First-principles data

At the HSE06 level, TiSiO4 (space group F-43m) shows a magnetization M of 0.00 μB per atom. At the PBEsol, harmonic level, KAu3Te2 (space group P-3m1) (element: K) shows a PBEsol frequency of the lowest zone-center optical mode (imaginary given as negative) of 19 cm-1, an ω_max(Γ) (PBEsol, no NAC) of 208 cm-1, a lowest cell-doubling zone-boundary phonon frequency from PBEsol (imaginary frequencies given as negative) of -23 cm-1, a largest imaginary phonon frequency from PBEsol (shown as negative, 0 if none) of -23 cm-1 and a highest phonon frequency calculated with PBEsol of 212 cm-1. According to r2SCAN+rVV10, LiOH (space group P1) has a mass density of 1.74 g/cc, an energy relative to competing phases of 35 meV/atom and a cohesive energy of 3.90 eV atom⁻¹. Experimentally, LiOH (P4/nmm) has a density of 1430 kg/m³ and a cohesive energy of 266.48 kcal/mol (single crystal, atomization enthalpy at 298.15 K). According to r2SCAN+U, Na2Mn2Cl7 (space group C2/m) has a volume per atom of 23.9 Å^3/atom. According to HSE06, IrPSe (space group Pmn21) has a calculated VBM–CBM gap of 1.56 eV. According to GGA-PBE, ThSnTe (space group I4/mmm) has a calculated VBM–CBM gap of 0.00 eV. According to GGA-PBE, EuGa2 (space group P63/mmc) has a volume per atom of 22.6 Å^3/atom. Experimentally, EuGa2 (Imma) has a volume of 22.55 Å³/atom (293 K, diffraction). At the HSEsol level, Tl3TaSe4 (space group P-43m) shows a formation enthalpy of -0.56 eV atom⁻¹. According to r²SCAN, IrS2 (space group Pnnm) has a calculated VBM–CBM gap of 0.00 eV. As measured, IrS2 (orthorhombic, Pnma) has an optical gap of 0.9 eV (polycrystal, p-type). According to r²SCAN, Lu2AsH3 (space group P-3m1) has a mass density of 9.36 g/cc and a cohesive energy of 4.06 eV atom⁻¹. At the r²SCAN level, BaLaCuGaO5 (space group Cc) shows a maximum local magnetic moment of 0.51 μ_B, a magnetization of 0.00 T and an E(lowest non-FM order) − E(FM) of -87 meV per magnetic atom. At the r2SCAN+U level, KMo2F7 (space group C2) shows a mass density of 3.79 g/cc and an energy relative to competing phases of 88 meV/atom. According to r2SCAN+rVV10, RbBiMgPdO6 (space group P312) has a magnetization M of 0.00 μB per atom. At the HSE06 level, Ba4BeHgAs4 (space group C2/m) shows a calculated VBM–CBM gap of 0.89 eV. According to r²SCAN, Ba2H4P2O6(HPO3) (space group P1) has a calculated E_g^dir of 6.13 eV. According to r2SCAN+U, ZnVF6 (space group P-1) has a formation enthalpy of -2.87 eV atom⁻¹. At the r2SCAN+rVV10 level, KCdAs (space group P63/mmc) shows a mass density of 4.33 g/cc, an energy relative to competing phases of 33 meV/atom and a cohesive energy of 2.29 eV atom⁻¹. According to r2SCAN+rVV10, Ta3CoTe (space group Pmmn) has a maximum local magnetic moment of 0.71 μ_B, a magnetization of 0.00 T, a magnitude of the spin polarisation P at the Fermi energy of 0.0 % and an E(lowest non-FM order) − E(FM) of -6.1 meV per magnetic atom. At the GW (G0W0 from r2SCAN) level, Cs3Au2N3 (space group C2/m) (start: r²SCAN) shows a calculated VBM–CBM gap of 3.20 eV. At the r²SCAN level, LiRh6GaH (space group F-43m) shows a calculated VBM–CBM gap of 0.00 eV. At the r²SCAN level, Na2BaSnTe4 (space group I-42m) shows a volume per atom of 34.3 Å^3/atom. At the r²SCAN level, Tl2CuBeF6 (space group P-1) shows a formation enthalpy of -2.39 eV atom⁻¹. At the r2SCAN+U level, TlMnPO4 (space group Pna21) shows a magnetization M of 0.00 μB per atom. According to r2SCAN+rVV10, ZrWTe (space group P4/nmm) has a magnetization M of 0.00 μB per atom. According to r2SCAN+rVV10, RbRh2NbO6 (space group P6322) has a volume per atom of 15.9 Å^3/atom. According to HSE06, BaPaNbO6 (space group P6322) has a calculated E_g^dir of 5.03 eV. According to r2SCAN+D4, Hg3O2Cl2 (space group P21/c) has a formation enthalpy of -0.62 eV atom⁻¹. At the r²SCAN level, HfPtBe (space group Pnma) shows a mass density of 14.36 g/cc, an energy relative to competing phases of -17 meV/atom, a cohesive energy of 6.20 eV atom⁻¹ and a D(E_F) of 0.43 per eV per atom. At the PBE0 level, BaWO4 (space group I-4) shows a calculated E_g^dir of 7.49 eV, a mass density of 6.62 g/cc and an energy relative to competing phases of 169 meV/atom. Experimentally, BaWO4 (tetragonal, I41/a) has a density of 6.35 g/cm³. According to r2SCAN+U, Sr2FeAlO6 (space group Fm-3m) has a maximum local magnetic moment of 2.70 μ_B, a magnetization of 0.00 T, a magnitude of the spin polarisation P at the Fermi energy of 0.0 % and an E(lowest non-FM order) − E(FM) of -5 meV per magnetic atom. According to DD-r2SCANH with spin-orbit coupling, Hg2SnF6 (space group R-3) has a calculated VBM–CBM gap of 5.16 eV. At the r²SCAN level, MgMo2O7 (space group R-3) shows an energy relative to competing phases of 15 meV/atom.